tetragonal La<sub>10</sub>OSe<sub>14</sub> [I4<sub>1</sub>/acd, no. 142]
functional: r²SCANh
formation energy: -2.52 eV/atom

orthorhombic Be<sub>4</sub>Si<sub>2</sub>O<sub>7</sub>(OH)<sub>2</sub> [Cmc2<sub>1</sub>, no. 36]
functional: SCAN
volume: 8.8 Å³/atom
measured: volume 8.94 Å³/atom (diffraction)

Na<sub>2</sub>SO<sub>4</sub>-V
functional: HSE06
volume: 12.8 Å³/atom
measured: volume 12.67 Å³/atom (diffraction)

CsTmCdTe3 [Cmcm]
functional: BEEF-vdW
formation energy: -1.08 eV/atom

spinel CdIn2O4 [Fd-3m]
functional: HSE06+D3
volume: 13.6 Å³/atom
measured: volume 13.75 Å³/atom (diffraction)

1T-CrTe2 [P-3m1]
functional: BLYP
lattice constant a: 3.943 Å
lattice constant c: 6.732 Å
measured: a = 3.796, c = 6.026 Å (1.6 K, neutron powder diffraction)

cubic CsPbCl<sub>3</sub> [Pm-3m, no. 221]
functional: LAK
isotropic shear modulus: 9.63 GPa
isotropic Young's modulus: 25.7 GPa
isotropic Poisson's ratio: 0.333
elastic constant C11: 58.6 GPa
elastic constant C12: 9.2 GPa
elastic constant C13: 9.2 GPa
measured: shear modulus 5.67 GPa (cubic perovskite, 323 K, Hill average of single-crystal constants, pulse ultrasonic elastic constants), Poisson's ratio 0.373 (cubic perovskite, single crystal, 323 K, isotropic Hill average from single-crystal elastic constants, ultrasonic pulse)

monoclinic KEuGeS<sub>4</sub> [P2<sub>1</sub>, no. 4]
functional: r²SCANh
formation energy: -1.31 eV/atom

monoclinic Ti<sub>3</sub>O<sub>5</sub>(OH)<sub>2</sub> [C2/m, no. 12]
functional: HSE06+D3
lattice constant a: 15.713 Å
lattice constant b: 3.701 Å
lattice constant c: 9.350 Å
cell angle β: 98.47 degrees

orthorhombic CuSe<sub>3</sub>Br [Pmna, no. 53]
functional: r²SCAN0
volume: 26.0 Å³/atom
measured: volume 24.80 Å³/atom (diffraction)

pyrite-type NiS2 [Pa-3]
functional: vdW-DF2
remark: in its own antiferromagnetic order
magnetic moment: 0.00 μB/atom

1T-TiTe<sub>2</sub> [P-3m1, no. 164]
functional: r²SCAN+D3
volume: 27.0 Å³/atom
measured: volume 26.76 Å³/atom (diffraction)

pyrite-type MnTe<sub>2</sub>
functional: PBE+D3
remark: D3 may have made this false
lattice constant a: 6.444 Å
measured: a = 6.951 Å (pyrite)

hexagonal TbInO<sub>3</sub> [P6<sub>3</sub>cm, no. 185]
functional: HSE06+D3
remark: 4f levels left out
theoretical band gap: 3.65 eV

Mn2Mo3O8 [P63mc]
functional: r²SCAN+rVV10
cohesive energy: 5.81 eV per atom

rhombohedral GdFe<sub>3</sub>(BO<sub>3</sub>)<sub>4</sub> [R32, no. 155]
functional: LDA
theoretical least direct gap: 0.68 eV